Task: estimate the PET-OMat-S (machine-learned potential) result for In3GaAl2N6 (space group P3m1) (P3m1 order with 0% unlike pairs).
Answer: formation energy per atom -0.45 eV/atom

Q: What does GFN1-xTB (tight binding) give for B1 carborundum?
A: The relative total energy (P3m1 phase taken as zero) is 824.3 meV per atom.

Task: estimate the rSCAN result for Au3CdSn (space group P3m1) (+3.6% shear strain between [11-20] and [0001]).
Answer: DOS near EF (about ±0.2 eV) 0.271 states/eV per atom

Q: What does PBEsol give for Ga2Al3BN6 (space group P3m1) (remark: doubtful: it includes the strain energy of another functional's geometry)?
A: The formation energy per atom is -1.00 eV/atom.

Q: What does PBEsol give for ordered AlSb₀.₅P₀.₅ (space group R3m)?
A: The D_calc is 3.484 g cm⁻³, the mean nearest-neighbour distance is 2.450 Å, the unit cell dimension a is 4.106 Å, the c lattice constant is 20.24 Å and the ⟨d⟩ from the Sb site to its 4 NNs is 2.607 Å.

Q: What does PBE give for GdAuIn (space group P-62m)?
A: The unit cell dimension a is 7.782 Å, the c lattice constant is 4.089 Å, the D_calc is 10.90 g cm⁻³ and the mean nearest-neighbour distance is 2.965 Å.
When it is measured, a = 7.698, c = 3.978 Å (diffraction).

Task: estimate the RPBE result for a two-dimensional crystal of MoSeTe (remark: doubtful).
Answer: DOS near EF (about ±0.2 eV) 0.186 states/eV per atom

Task: estimate the PBE0+D3(BJ) result for chalcopyrite copper indium selenide (space group I-42d).
Answer: computed direct gap Eg,dir 1.238 eV
In experiments on it, the band gap is 1.02 eV (chalcopyrite, 300 K).